RbMgCl3 in Pm-3m, start: r²SCAN; GW (G0W0 from r2SCAN); theoretical energy band gap 7.89 eV
MnCl2 in Pmmn; r2SCAN+rVV10; enthalpy of formation -1.62 eV atom⁻¹ [observed: MnCl2 (trigonal, R-3m): formation enthalpy -481 kJ/mol (298 K)]
ThRu3C in Pm-3m, (111) surface; RPBE; E_ads(N) from RPBE -1.17 eV
cubic perovskite barium lithium hydride; r2SCAN+rVV10; V/N 12.6 Å^3/atom
Sn3AuSr in I4mm, no. 107; GGA-PBE; density 7.42 g/cm3; E_compound − E_competing phases 24 meV atom⁻¹; cohesive energy 3.26 eV atom⁻¹; total density of states (TDOS) at EF 0.33 per eV per atom
Ge: germanium with 1 B, 1 Sn and 2 H added, and 3 Ge removed, in charge state −1, structure 2c7db8; our DFT code (PBEsol); energy change from the start 0.60 eV
Ag on Pd(100), at 285 K and 0.5 ML/s; PBE barriers and bonds in kinetic Monte Carlo; log10(island count per cm2) 12.83; uncovered seed fraction at 1 ML 13.2 %
ScPd in Pm-3m, (110) surface; r2SCAN+rVV10; surface energy 1.49 J/m²
(001)-oriented ThAuTe surface in P4/nmm, no. 129; r2SCAN+rVV10; surface energy 0.58 J/m²
Si(111) terminated with 2/3 H and 1/3 OH; GGA-PBEsol; grafting energy E_graft -0.154 eV per site
MgYI5 in P2/m, no. 10; r2SCAN+rVV10; net spin moment 0.00 μB/atom
Cu2O grown in a hydrogen ambient (10^0 bar, 650 °C, anion share 0.5) with Mg at a doping level of 10^19.6 cm⁻³ and given a post-growth anneal at 500 °C; VASP (PBEsol) (remark: hydrogen from H2 or its compound with the anion, whichever gives it the lower chemical potential); log10 of the hole concentration in cm⁻³ 20.23
Tl3AlF6 (thallium hexafluoroaluminate) in C2/m, no. 12; r2SCAN+rVV10; enthalpy of formation -2.75 eV atom⁻¹
TiTeSe4 in Cmc21, no. 36; optB86b-vdW; net spin moment 0.00 μB/atom
LuTeBr in Pmmn, no. 59; TASK; theoretical difference between the minimum direct gap and the fundamental gap with the TASK functional 0.19 eV
GeSi grown at 600 °C with 50% Si and Ga doping of 10^19.8 cm⁻³; HSE (25% exact exchange in Si, 33% in Ge) defect energies with mass action; log10 of the hole concentration in cm⁻³ 19.80; thermodynamic supersaturation 0.0286 eV
Mo2BaAs2 in Immm, no. 71, compare: mixture; BEEF-vdW; BEEF-vdW formation energy -0.488 eV atom⁻¹; standard deviation σ_BEEF of the formation energy E_f 0.117 eV atom⁻¹; ensemble spread of the energy of decomposition into competing phases 52 meV atom⁻¹; ensemble probability of stability against decomposition into its competing phases 10 %
VNi3S4 in P-43m, no. 215; GGA-PBE; theoretical energy band gap 0.00 eV
B-segregated Σ5(210) GB in W; VASP (PBEsol); boundary energy σGB -0.789 J/m²; ideal work of separation 6.34 J/m²; embrittling potency -1.12 eV per solute; segregation energy ΔE_seg for the least favourably bound solute atom -4.79 eV
K3Zn2F7 in I4/mmm; r²SCAN; enthalpy of formation -2.86 eV atom⁻¹
Cs2HfF6 (caesium hexafluorohafnate) in P-3m1, no. 164; r2SCAN+rVV10; enthalpy of formation -3.76 eV atom⁻¹
RhThP in P63/mmc, no. 194; r²SCAN; net spin moment 0.00 μB/atom
Si: the Si(001) surface with 1 Ge, 4 O and 1 H added, and 1 Si removed, structure 83ded9; our DFT code (PBEsol); energy change from the start -0.66 eV
CuAlHfSe4 in I-4; r2SCAN+rVV10; density 5.65 g/cm3; cohesive energy 4.52 eV atom⁻¹
dolomite-type CaSnB2O6; DD-r2SCANH with spin-orbit coupling; theoretical energy band gap 7.79 eV
Zn2CaAs2 in P-3m1, no. 164; r²SCAN; net spin moment 0.00 μB/atom
PbO2 (plumbic oxide) in P-3m1, no. 164; r²SCAN; net spin moment 0.00 μB/atom
AlTi4Ge7 in I-4m2, no. 119; r²SCAN; enthalpy of formation -0.45 eV atom⁻¹
vacancy-ordered double perovskite rubidium hexaiodoplatinate(IV); HSE; theoretical energy band gap 1.02 eV [observed: band gap 1.33 eV (powder)]
W4NaP5 in P63/mmc, no. 194; GGA-PBE; net spin moment 0.00 μB/atom
β-zinc borate phosphate; HSE; theoretical energy band gap 5.18 eV
rammelsbergite (nickel diarsenide) in Pnnm, no. 58, (101) surface plane, spin polarisation off; r2SCAN+rVV10; surface energy 0.94 J/m²